Computed values

With DFT-PBEsol, we obtain for CuSnBiTe (copper tin bismuth telluride) (space group R3m, #160) a volume of 31 Å³ per atom.

With DFT-PBEsol, we obtain for V4GaSiC2 (space group P-6m2) a C33 of 341.8 GPa, a C44 of 176.2 GPa, a polycrystalline Poisson's ratio ν (Hill average) of 0.231, a polycrystalline longitudinal sound velocity of 8.023 km/s, a transverse elastic wave velocity in the polycrystal of 4.746 km/s and an elastic-constant Debye temperature TD of 697.5 K.

With DFT-PBEsol, we obtain for AsIn6P5 (space group C222, #21) (remark: without LO-TO splitting) a maximum zone-center phonon frequency (no LO-TO splitting) of 328 cm^-1.

Calculations on Ir2PdGa3 intermetallic (space group P4/mmm, #123) with DFT (r2SCAN) yield a cell parameter a of 2.914 Å, a cell parameter along the c axis of 9.974 Å, a ρ of 13.73 g/cm3 and a mean nearest-neighbor separation of 2.631 Å.

Calculations on NaHgSe (sodium mercury selenide) (space group C2/m, #12) with DFT (r2SCAN) yield a cell parameter a of 7.328 Å, a b of 5.392 Å, a cell parameter along the c axis of 8.704 Å, a ρ of 5.851 g/cm3, a mean nearest-neighbor separation of 2.633 Å and a ⟨dNN⟩ for Se of 2.508 Å.

With PBEsol+DMFT, we obtain for WVGe2Si2 (space group Cm) a largest lasting magnetic moment of any d shell in the paramagnetic regime of 0.205 μB, a largest unscreened (instantaneous) d-shell local moment of 1.838 μB and a mass enhancement m*/m of 1.152.

With DFT-PBEsol, we obtain for NbReSSe3 (space group P3m1, #156) an average DOS within approximately ±0.2 eV of the Fermi level of 0.722 states/eV per atom, a spin polarization near the Fermi level of 6.08 % and a maximum local spin moment of 0.215 μB.

With Stillinger-Weber (force field), we obtain for Cd3Zn4Se7 (cadmium zinc selenide) (space group R3m, #160) a minimum optical phonon frequency ω_min at the Γ point (imaginary modes negative) of 26.91 cm^-1.

Calculations on ordered W0.5Mo0.5Se1.25Te0.75 (space group P3m1, #156) with r²SCAN+rVV10 yield an orientationally averaged effective hole mass (harmonic average) of 1.156 m₀.

Calculations on TaNbInC (space group P-3m1) with DFT (r2SCAN) yield a ΔEf of -0.5 eV per atom.

With SOGGA, we obtain for WAg2Ni intermetallic (space group Pmmm, #47) a ΔEf of 0.6 eV per atom.

Calculations on CNNb2Ta2 (space group P3m1, #156) ((11-20) biaxial strain, ε = -2%) with AM05 yield an average DOS within approximately ±0.2 eV of the Fermi level of 0.358 states/eV per atom, an E(ε) − E(0) of 18.73 meV per atom and a mean in-plane stress σ∥ (positive = tensile) of -11.37 GPa.

Calculations on SSeSi (space group I212121, #24) with DFT (r2SCAN) yield an isotropic shear modulus μ (Hill approximation) of 19.74 GPa, a Hill Young's modulus EH of 47.75 GPa, a frequency of the highest optical mode at Γ in the computed cell of 531.1 cm^-1, a ΔH_mix relative to SiS2 (I-42d) and SiSe2 (I-42d) of 7.215 meV per atom, a polycrystalline Poisson's ratio ν (Hill average) of 0.210 and a polycrystalline longitudinal sound velocity of 4.123 km/s.

Calculations on TaRh5 intermetallic (space group P-62m, #189) with DFT (r2SCAN) yield a ρ of 13.50 g/cm3, a mean nearest-neighbor separation of 2.690 Å, a cell parameter a of 4.761 Å, a cell parameter along the c axis of 4.359 Å and a Rh-site bond length averaged over the 12 nearest neighbours of 2.720 Å.

Calculations on NiAu4Ag intermetallic (space group P4/mmm, #123) ([100], [001] shear strain component = +1.5%) with BEEF-vdW yield a calculated band gap of 0.0 eV.

With r²SCAN+D3(BJ)-ATM, we obtain for GaGeKS3Se (space group P1, #1) an average high-frequency dielectric constant of 4.562 and a mean long-wavelength refractive index of 2.136.

Calculations on 2H-WS2 (space group P63/mmc) (at 2 GPa) with rev-vdW-DF2 yield a minimum optical phonon frequency ω_min at the Γ point (imaginary modes negative) of 32.41 cm^-1, a lattice thermal conductivity (κxx + κyy + κzz)/3 at 300 K of 124.0 W m-1 K-1, a lattice thermal conductivity perpendicular to the c axis at 300 K of 182.7 W m-1 K-1, a lattice thermal conductivity in the c direction at 300 K of 6.619 W m-1 K-1 and a directionally averaged lattice thermal conductivity at 300 K without isotope scattering of 174.0 W m-1 K-1. Measurements on WS2 (P63/mmc) at ambient pressure find a thermal conductivity of 53 W/(m K) (bilayer), a thermal conductivity of 124 W/(m K) (in the basal plane, 295 K) and a thermal conductivity of 2.9 W/(m K) (along c, 295 K, frequency-domain thermoreflectance).

With HISS, we obtain for TaNiCuSi2 (tantalum nickel copper silicide) (space group I-4m2, #119) an average DOS within approximately ±0.2 eV of the Fermi level of 0.143 states/eV per atom.

Calculations on CN4Ta2Ti3 (space group P-6m2, #187) with DFT-PBEsol yield a ΔEf of -1.3 eV per atom.

With DFT-PBEsol, we obtain for Ni2CuIn intermetallic (space group P4/mmm, #123) a minimum optical phonon frequency ω_min at the Γ point (imaginary modes negative) of 125.7 cm^-1, a phonon-limited basal-plane resistivity at 300 K of 10.01 uOhm cm, a c-axis electron-phonon resistivity at 300 K of 4.897 uOhm cm, a total EPC strength λ of 0.117 and an electronic MFP λe (T = 300 K) of 21.98 nm.

With DD-r²SCANH, we obtain for B3 beryllium selenide ((001) biaxial strain, ε = +1.5%) a calculated smallest direct gap of 5.712 eV. Experiment gives unstrained BeSe (zincblende, F-43m) a smallest direct gap of 5.5 eV (direct gap at zone centre).

With hybrid DFT (HSE06), we obtain for Nb3Mo5 intermetallic (space group Cmmm, #65) a ΔEf of -0.1 eV per atom.

Calculations on CoIn4 intermetallic (space group Pm-3m, #221) with DFT-PBEsol yield a volume of 24 Å³ per atom.

Calculations on LaRhP (lanthanum rhodium phosphide) (space group P63/mmc, #194) with DFT-PBEsol yield a bulk elastic modulus of 126 GPa.